Calculations on TiIrO3 in R3c (at 5 GPa) with PBEsol yield an a of 4.835 Å, a c-axis length of 15.27 Å, a ρ of 9.287 g/cm^3, a mean NN distance of 1.970 Å and an average distance from the Ir site to its 6 nearest neighbors of 2.072 Å. With LDA, we obtain for W2TeO9 in Cmmm, no. 65 (under +3% shear between [100] and [001]) (remark: doubtful) a m_e* of 0.24 m₀. With HSE06@PBE, we obtain for GeSiN2O in Cc, no. 9 (+2% uniaxial strain parallel to [010]) a calculated E_g of 5.36 eV. With PBE, we obtain for Sn5S4Se in C2/m, no. 12 an average distance from the Sn site to its 6 nearest neighbors of 2.946 Å. With PBE, we obtain for Pb2SSe in R-3m, no. 166 (pressure: 3 GPa) a calculated E_g of 0.30 eV. Experiment gives PbS0.5Se0.5 (alloy, Fm-3m) at ambient pressure a band gap of 0.33 eV (300 K). Calculations on rhombohedral CsGeBr3 with r2SCAN yield a m_e* of 0.23 m₀. Calculations on HfSe2 in P-3m1, no. 164 (lattice fixed to that of HfS2) with PBE+D3(BJ) yield an average DOS within approximately ±0.2 eV of the Fermi level of 0.114 states/eV per atom. Calculations on GaIn3As4 in R3m, no. 160 (under biaxial strain of +1.6% in the (0001) plane) with r2SCAN yield an out-of-plane strain normal to (0001) of -0.866 %. Calculations on ZnSr2N2 in I4/mmm, no. 139 (under biaxial strain of +1% in the (100) plane) with LDA yield a m_e* of 0.33 m₀. Calculations on Ga2PAs in P-4m2, no. 115 (lattice fixed to that of In2PAs) with GFN1-xTB (tight binding) yield a Voigt–Reuss–Hill shear modulus of 25.43 GPa, a Young's modulus E in the Hill approximation of 58.39 GPa, an elastic tensor component C11 of 63.72 GPa, an elastic tensor component C12 of 6.87 GPa, an elastic tensor component C13 of 12.78 GPa and an elastic tensor component C33 of 56.59 GPa. With PBEsol, we obtain for Ni3Fe in Pmmm, no. 47 an average DOS within approximately ±0.2 eV of the Fermi level of 1.017 states/eV per atom, an average Fermi velocity of 2.735 10⁵ m/s, a spin polarization near the Fermi level of -68.19 % and a highest spin moment of any atom of 2.686 μB. As measured, Ni3Fe (phase not stated) has an ordered moment of 2.97 μB (for Fe, ordered alloy, order about 0.9 assumed, neutron diffraction). With optB86b-vdW, we obtain for V8N5 in Cmmm, no. 65 (lattice fixed to that of Nb8N5) an average DOS within approximately ±0.4 eV of the Fermi level of 0.948 states/eV per atom. With revPBE, we obtain for InAgPdMn in F-43m, no. 216 a lowest zone-center optical phonon frequency (negative if imaginary) of 98.76 cm⁻¹. Calculations on ReTiTe4 in P-6m2, no. 187 with rev-vdW-DF2 yield a ρ of 7.838 g/cm^3, a mean NN distance of 2.744 Å, an a of 3.681 Å, a c-axis length of 13.44 Å and an average distance from the Ti site to its 6 nearest neighbors of 2.776 Å. Calculations on Hf2ScKO6 in Amm2, no. 38 with MACE-MPA-0 (machine-learned potential) yield a lowest zone-center optical phonon frequency (negative if imaginary) of 82.14 cm⁻¹. With MACE-MPA-0 (machine-learned potential), we obtain for PdCoFe2 in Amm2, no. 38 an atomic volume of 12.8 Å³ per atom. With MACE-MPA-0 (machine-learned potential), we obtain for MoTiN2 in P-3m1, no. 164 an atomic volume of 9.9 Å³ per atom. With PBE, we obtain for half-Heusler MnNiSb an atomic volume of 17.6 Å³ per atom. Measurements on MnNiSb (F-43m) find a volume of 17.16 Å³/atom (diffraction). With PBEsol, we obtain for Ta3NbV2N6 in P321 (+1.6% biaxial strain in the (0001) plane) an a of 5.183 Å, a c-axis length of 5.576 Å, a ρ of 10.52 g/cm^3, a mean NN distance of 2.066 Å, a shortest V nearest-neighbour distance of 2.111 Å and a longest V bond length in the first coordination shell of 2.123 Å. With r2SCAN, we obtain for Sn4S5Se2Te in Cm, no. 8 (under biaxial strain of +0.75% in the (001) plane) an a of 13.15 Å, a b lattice parameter of 7.669 Å, a c-axis length of 7.579 Å, a ρ of 4.853 g/cm^3, a mean NN distance of 2.638 Å and a shortest Sn nearest-neighbour distance of 2.582 Å. Calculations on TaDySrBaO6 in F-43m, no. 216 with PBE yield an a of 8.489 Å, a ρ of 7.213 g/cm^3 and a mean NN distance of 2.227 Å. Calculations on Mg4CaBaAs4 in P2/m, no. 10 with PBE (remark: doubtful: it includes the strain energy of another functional's geometry) yield a formation enthalpy of -0.93 eV/atom. Calculations on TiHfPb2O6 in I4/m, no. 87 with HSE06 (remark: doubtful: the step to a band edge, which was taken from another method's bands, may not hold here) yield a calculated smallest direct gap of 3.755 eV. Calculations on Chevrel phase CaMo6S8 (-1.6% uniaxial strain parallel to [0001]) with PET-OMat-S (machine-learned potential) yield a strain energy of 1.945 meV atom⁻¹ and a σ (uniaxial, tension positive) of -2.284 GPa. With PBE, we obtain for wurtzite CdTe in P63mc an atomic volume of 36.6 Å³ per atom. When CdTe (F-43m) is measured, the volume is 34.01 Å³/atom (diffraction). With PBE, we obtain for Co2CaSi3 in P6/mmm, no. 191 an atomic volume of 14.1 Å³ per atom. With PBE, we obtain for half-Heusler SnAuMg (pressure: 4.5 GPa) a lowest zone-center optical phonon frequency (negative if imaginary) of 140.8 cm⁻¹. Calculations on Al2LuYO6 in P-3m1, no. 164 with SCAN yield a calculated E_g of 4.21 eV. Calculations on tetragonal SrZrO3 in I4/mcm with PBE yield an ε_s of 58.6. Experimentally, SrZrO3 (Pnma) has a static permittivity of 38 (ceramic, 293 K). Calculations on GaHg2 in P-62m, no. 189 with PBE yield a density of states at the Fermi level of 0.369 states/eV per atom. Calculations on Bi3SbTe6 in R3m, no. 160 (under biaxial strain of -3% in the (0001) plane, other dimensions fixed) with LDA yield a strain energy of 20.55 meV atom⁻¹ and a mean in-plane normal stress in the tension-positive convention of -3.601 GPa. With PBE, we obtain for NiCo8Fe2Mn in Cmm2, no. 35 (under biaxial strain of -3.6% in the (001) plane, other dimensions fixed) a magnetic moment per atom of 1.64 μB/atom.